Simulation summary

crystal	space group	case	method	remark	result	lab value
Mg3ScNi4	P4/mmm	(110) surface, 10.9 Å film	BLYP	-	near-Fermi-level density of states (DOS, window half-width ≈ 0.2 eV) 0.518 states/eV per atom	-
Rh2Pt	Pnma	(100) surface, 5.4 Å film	r2SCAN	-	near-Fermi-level density of states (DOS, window half-width ≈ 0.2 eV) 2.146 states/eV per atom	-
LaYO2	-	(11-20) slab, about 13 Å thick (on the ordered crystal's own axes), with Sc for the outermost La	r2SCAN	-	near-Fermi-level density of states (DOS, window half-width ≈ 0.2 eV) 0.322 states/eV per atom	-
tetragonal BaCo2Si2 (100)	I4/mmm	7.8 Å film	v2-sregTM	-	near-Fermi-level density of states (DOS, window half-width ≈ 0.2 eV) 0.970 states/eV per atom	-
orthorhombic ScTiN (010)	Pnma	9.4 Å film	LDA	-	near-Fermi-level density of states (DOS, window half-width ≈ 0.2 eV) 0.889 states/eV per atom	-
HfZr3Nb	P-1	-	r2SCAN-L	-	near-Fermi-level density of states (DOS, window half-width ≈ 0.2 eV) 1.251 states/eV per atom	-
CoPtCu	I4mm	(110) surface, 11.3 Å film	r2SCAN	-	near-Fermi-level density of states (DOS, window half-width ≈ 0.2 eV) 0.634 states/eV per atom; spin polarization near EF -51.89 %; largest on-site spin moment 2.117 Bohr magnetons	-
trigonal RhPd (0001)	P-3m1	8.9 Å film	r2SCAN+SOC	-	near-Fermi-level density of states (DOS, window half-width ≈ 0.2 eV) 1.586 states/eV per atom	-
rhombohedral AgMnSe2	R3m	-	optPBE-vdW	not the ground state	near-Fermi-level density of states (DOS, window half-width ≈ 0.2 eV) 0.572 states/eV per atom; Fermi-surface average of vF 3.149 10⁵ m/s; spin polarization near EF 16.93 %; largest on-site spin moment 3.538 Bohr magnetons	-
monoclinic Hf2S3Te	Pm	2D sheet, 2 layers	rev-vdW-DF2	-	near-Fermi-level density of states (DOS, window half-width ≈ 0.2 eV) 0.105 states/eV per atom	-
orthorhombic Ta3W2Mo3 (100)	Immm	8.0 Å film	BLYP	-	near-Fermi-level density of states (DOS, window half-width ≈ 0.2 eV) 0.823 states/eV per atom	-
tetragonal CoNiCuAl3 (110)	P4mm	6.1 Å film	SOGGA	-	near-Fermi-level density of states (DOS, window half-width ≈ 0.2 eV) 0.584 states/eV per atom; spin polarization near EF -15.07 %	-
tetragonal TaRu5Si4 (101)	P4/mmm	11.4 Å film	SG4	-	near-Fermi-level density of states (DOS, window half-width ≈ 0.2 eV) 0.459 states/eV per atom	-
tetragonal TiNi4 (110)	I4/m	11.9 Å film	MS1	-	near-Fermi-level density of states (DOS, window half-width ≈ 0.2 eV) 1.174 states/eV per atom	-
TiNb3Ga2	-	(010) slab, about 13 Å thick (on the ordered crystal's own axes)	r2SCAN	-	near-Fermi-level density of states (DOS, window half-width ≈ 0.2 eV) 0.928 states/eV per atom	-
tetragonal TiIn3	I4/mmm	-	r2SCAN+SOC	-	near-Fermi-level density of states (DOS, window half-width ≈ 0.2 eV) 0.488 states/eV per atom; Fermi-surface average of vF 4.740 10⁵ m/s	-
Nb2W	-	(001) slab, about 10 Å thick	vdW-DF	-	near-Fermi-level density of states (DOS, window half-width ≈ 0.2 eV) 1.325 states/eV per atom	-
tetragonal CaAuBi2 (100)	I4/mmm	9.4 Å film	HSE06	-	near-Fermi-level density of states (DOS, window half-width ≈ 0.2 eV) 0.377 states/eV per atom	-
tetragonal Ca5Pd4Au (101)	P4/mmm	13.7 Å film	r2SCAN	-	near-Fermi-level density of states (DOS, window half-width ≈ 0.2 eV) 0.439 states/eV per atom	-
tetragonal Hf3Nb2C3N2	I4/mmm	-	LDA	-	near-Fermi-level density of states (DOS, window half-width ≈ 0.2 eV) 0.325 states/eV per atom	-
tetragonal MnCo3	I4/mmm	-	HSEsol	-	near-Fermi-level density of states (DOS, window half-width ≈ 0.2 eV) 0.257 states/eV per atom; spin polarization near EF -20.47 %; largest on-site spin moment 3.718 Bohr magnetons	Co0.75Mn0.25 (alloy, Fm-3m): ordered moment 0.6 μB (for Co, average moment)
ZrMnGe	Pnma	(010) surface, 7.4 Å film	PBEsol	-	near-Fermi-level density of states (DOS, window half-width ≈ 0.2 eV) 0.863 states/eV per atom; spin polarization near EF -0.96 %; largest on-site spin moment 3.133 Bohr magnetons	-
tetragonal TaNi4P2 (001)	P4_2/mnm	8.7 Å film	HSE06	-	near-Fermi-level density of states (DOS, window half-width ≈ 0.2 eV) 0.361 states/eV per atom	-
tetragonal CoPt4Ni4 (100)	I4/mmm	15.8 Å film	PBEsol	-	near-Fermi-level density of states (DOS, window half-width ≈ 0.2 eV) 1.506 states/eV per atom; spin polarization near EF -61.11 %; largest on-site spin moment 2.019 Bohr magnetons	-